{"formula": "WTi2", "sg": "I4/mmm", "case": "+1.5% biaxial strain in the (001) plane, other dimensions held", "xc": "PBEsol", "density of states within about 0.2 eV of the Fermi level [states/eV per atom]": 1.747, "mean Fermi velocity [10⁵ m/s]": 2.576, "energy relative to the unstrained cell [meV/atom]": 6.895, "mean in-plane stress, positive in tension [GPa]": 5.039}
{"formula": "yttrium tantalate (YTaO₄)", "sg": "P4̄m2, #115", "xc": "r²SCAN", "calculated smallest direct gap [eV]": 3.272, "experiment": "YTaO4 (C2/c): band gap 5.0 eV (transmittance)"}